Computed values

Experimentally, Al2O3 (R-3c) has a longitudinal speed of sound of 11000 m/s (sapphire, single crystal), a transverse speed of sound of 6.373 km/s (polycrystal, Lucalox) and a Debye temperature of 1000 K (sapphire, approximate value). r²SCAN+D3 predicts that corundum (aluminum(III) oxide) has a longitudinal speed of sound of 11.0 km/s, a transverse speed of sound of 6.48 km/s and a Debye temperature of 1048 K. Experimentally, PbF2 (Fm-3m) has a longitudinal speed of sound of 3.431 km/s (fluorite, single crystal, 300 K, Hill average of single-crystal constants, ultrasonic pulse), a transverse speed of sound of 1.7 km/s (fluorite, 298 K, Hill average of single-crystal elastic constants, resonance) and a Debye temperature of 225 K (cubic, single crystal). LAK gives PbF2 (Fm-3m) a longitudinal speed of sound of 3.75 km/s, a transverse speed of sound of 1.77 km/s and a Debye temperature of 227 K. Experimentally, ZrRh3 (Pm-3m) has a Debye temperature of 436 K (calorimetric). revPBE gives L12 ZrRh3 (Pm-3m) a longitudinal speed of sound of 5.72 km/s, a transverse speed of sound of 3.20 km/s and a Debye temperature of 421 K. When Tl (P63/mmc) is measured, the longitudinal speed of sound is 1630 m/s (293 K), the transverse speed of sound is 480 m/s and the Debye temperature is 96 K (moderate-temperature value). revTPSS gives hcp elemental thallium a longitudinal speed of sound of 2.00 km/s, a transverse speed of sound of 0.825 km/s and a Debye temperature of 88.7 K. As measured, InAs (F-43m) has a longitudinal speed of sound of 4.2 km/s, a transverse speed of sound of 2.35 km/s and a Debye temperature of 262 K. DFT-r2SCAN predicts that indium monoarsenide has a longitudinal speed of sound of 4.16 km/s, a transverse speed of sound of 2.28 km/s and a Debye temperature of 246 K. When CeCo3B2 (P6/mmm) is measured, the Debye temperature is 505 K (calorimetric, T^3 term of low-temperature specific heat). DFT-PBE gives CeCo3B2 (P6/mmm) a longitudinal speed of sound of 6.54 km/s, a transverse speed of sound of 3.67 km/s and a Debye temperature of 544 K. vdW-DF-cx gives 1T-NiTe2 (P-3m1) a longitudinal speed of sound of 3.74 km/s, a transverse speed of sound of 2.03 km/s and a Debye temperature of 236 K. Experiment gives Cr (Im-3m) a longitudinal speed of sound of 6608 m/s (293 K), a transverse speed of sound of 4.076 km/s (cubic, 0 K) and a Debye temperature of 630 K (low-temperature value). optB86b-vdW predicts that Cr (Im-3m) has a longitudinal speed of sound of 7.21 km/s, a transverse speed of sound of 4.18 km/s and a Debye temperature of 606 K. r²SCAN+D4 predicts that NdAlGe (I41md) has a longitudinal speed of sound of 5.19 km/s, a transverse speed of sound of 3.13 km/s and a Debye temperature of 366 K. In experiments on MnGeO3 (Pbca), the Debye temperature is 230 K (orthopyroxene (enstatite type), calorimetric, from heat capacity between 15.6 and 29 K). In experiments on MnGeO3 (ilmenite structure, R-3), the longitudinal speed of sound is 6.96 km/s (polycrystal) and the transverse speed of sound is 3.61 km/s (polycrystal). revPBE predicts that orthopyroxene manganese metagermanate has a longitudinal speed of sound of 4.48 km/s, a transverse speed of sound of 2.63 km/s and a Debye temperature of 366 K. In the lab, TlSe (I4/mcm) shows a Debye temperature of 180 K (tetragonal). optB86b-vdW gives tetragonal TlSe (I4/mcm) a longitudinal speed of sound of 2.34 km/s, a transverse speed of sound of 1.29 km/s and a Debye temperature of 139 K. When LuCo3B2 (P6/mmm) is measured, the Debye temperature is 476 K (calorimetric, specific heat). DFT (LDA) predicts that LuCo3B2 (P6/mmm) has a longitudinal speed of sound of 6.59 km/s, a transverse speed of sound of 3.77 km/s and a Debye temperature of 579 K. In the lab, Co2Al5 (P63/mmc) shows a Debye temperature of 601 K (single crystal, calorimetric, relaxation calorimetry). PBE+D3 gives Co2Al5 (P63/mmc) a longitudinal speed of sound of 7.65 km/s, a transverse speed of sound of 4.55 km/s and a Debye temperature of 632 K. As measured, Ni2ZrSn (Fm-3m) has a Debye temperature of 318 K (Heusler). optB88-vdW gives Ni2ZrSn (Fm-3m) a longitudinal speed of sound of 4.91 km/s, a transverse speed of sound of 2.27 km/s and a Debye temperature of 300 K. As measured, BaSnO3 (Pm-3m) has a longitudinal speed of sound of 6373 m/s, or 6.373 km/s (cubic, ceramic, about 95% dense, ultrasonic pulse-echo), a transverse speed of sound of 3333 m/s (cubic, single crystal, 298 K) and a Debye temperature of 522 K (cubic, ceramic, from elastic constants). r²SCAN+D3 gives cubic BaSnO3 (Pm-3m) a longitudinal speed of sound of 6.47 km/s, a transverse speed of sound of 3.82 km/s and a Debye temperature of 523 K. When SnO2 (P42/mnm) is measured, the longitudinal speed of sound is 7.14 km/s (rutile, polycrystal), the transverse speed of sound is 3.75 km/s (polycrystal, ultrasonic) and the Debye temperature is 555 K (single crystal, from elastic constants, from ultrasonic elastic constants). rVV10 predicts that rutile tin(IV) oxide (P42/mnm) has a longitudinal speed of sound of 6.52 km/s, a transverse speed of sound of 3.50 km/s and a Debye temperature of 485 K. As measured, AlP (F-43m) has a Debye temperature of 687 K (300 K). OFR2 gives zinc-blende AlP (F-43m) a longitudinal speed of sound of 8.03 km/s, a transverse speed of sound of 4.54 km/s and a Debye temperature of 546 K. In the lab, LuCoC2 (Amm2) shows a Debye temperature of 444 K (orthorhombic CeNiC2-type, calorimetric, low temperature specific heat). vdW-DF-cx gives LuCoC2 (Amm2) a longitudinal speed of sound of 5.88 km/s, a transverse speed of sound of 3.35 km/s and a Debye temperature of 492 K. When CuInS2 (I-42d) is measured, the Debye temperature is 273 K (T -> 0 K). rev-vdW-DF2 predicts that chalcopyrite CuInS2 (I-42d) has a longitudinal speed of sound of 4.64 km/s, a transverse speed of sound of 2.28 km/s and a Debye temperature of 271 K. In the lab, Ba (Im-3m) shows a longitudinal speed of sound of 2080 m/s (295 K), a transverse speed of sound of 1160 m/s (W type (bcc)) and a Debye temperature of 110 K (approximate value). rev-vdW-DF2 gives body-centered cubic elemental barium a longitudinal speed of sound of 2.12 km/s, a transverse speed of sound of 1.26 km/s and a Debye temperature of 101 K. SCAN gives Ce3Pd3Bi4 (I-43d) a longitudinal speed of sound of 3.59 km/s, a transverse speed of sound of 1.90 km/s and a Debye temperature of 217 K. When FeSi (P213) is measured, the Debye temperature is 494 K (ε, powder, 300 to 850 K, from temperature dependence of Mössbauer absorption area, Mössbauer f-factor). DFT-PBEsol predicts that epsilon-iron monosilicide has a longitudinal speed of sound of 8.24 km/s, a transverse speed of sound of 4.85 km/s and a Debye temperature of 726 K. revTPSS predicts that orthorhombic samarium orthochromite has a longitudinal speed of sound of 6.56 km/s, a transverse speed of sound of 3.54 km/s and a Debye temperature of 522 K. In experiments on La2O2(SO4) (C2/c), the Debye temperature is 360 K (powder, calorimetric, common value for Y, La, Eu compounds, ±50 K). r²SCAN+D4 predicts that lanthanum oxysulphate (C2/c) has a longitudinal speed of sound of 5.58 km/s, a transverse speed of sound of 2.79 km/s and a Debye temperature of 389 K. In the lab, Pd (Fm-3m) shows a longitudinal speed of sound of 4.599 km/s (298 K, quasi-isotropic), a transverse speed of sound of 1900 m/s (fcc) and a Debye temperature of 275 K (fcc, 298 K, calorimetric). r²SCAN+D4 predicts that Pd (Fm-3m) has a longitudinal speed of sound of 4.77 km/s, a transverse speed of sound of 2.25 km/s and a Debye temperature of 304 K. Experimentally, LaTe3 (Cmcm) has a Debye temperature of 180.4 K (single crystal, calorimetric, relaxation calorimetry). rev-vdW-DF2 gives LaTe3 (Cmcm) a longitudinal speed of sound of 3.25 km/s, a transverse speed of sound of 1.83 km/s and a Debye temperature of 182 K. When SrAuSi3 (I4mm) is measured, the Debye temperature is 410 K (polycrystal, calorimetric, low-temperature specific heat). vdW-DF-cx predicts that SrAuSi3 (I4mm) has a longitudinal speed of sound of 4.81 km/s, a transverse speed of sound of 2.61 km/s and a Debye temperature of 322 K. In experiments on Ru (P63/mmc), the longitudinal speed of sound is 6534 m/s (hcp), the transverse speed of sound is 3740 m/s, or 3.74 km/s (hcp) and the Debye temperature is 580 K (A3). vdW-DF2 gives elemental ruthenium a longitudinal speed of sound of 6.34 km/s, a transverse speed of sound of 3.69 km/s and a Debye temperature of 496 K. As measured, Pt (Fm-3m) has a longitudinal speed of sound of 4.131 km/s (298 K, quasi-isotropic), a transverse speed of sound of 1.73 km/s (293 K) and a Debye temperature of 240 K (fcc). MS2 predicts that platinum has a longitudinal speed of sound of 4.16 km/s, a transverse speed of sound of 1.65 km/s and a Debye temperature of 226 K. As measured, BP (F-43m) has a Debye temperature of 985 K. rev-vdW-DF2 predicts that zinc-blende boron monophosphide (F-43m) has a longitudinal speed of sound of 11.3 km/s, a transverse speed of sound of 7.39 km/s and a Debye temperature of 1059 K. Experiment gives Ba4Au3Ge20 (Pm-3n) a Debye temperature of 251 K (type-I clathrate, diffraction, powder XRD ADPs). vdW-DF2 gives clathrate-I Ba4Au3Ge20 a longitudinal speed of sound of 3.04 km/s, a transverse speed of sound of 1.34 km/s and a Debye temperature of 148 K. DFT-r2SCAN predicts that CoPS3 (C2/m) has a longitudinal speed of sound of 4.04 km/s, a transverse speed of sound of 2.38 km/s and a Debye temperature of 220 K.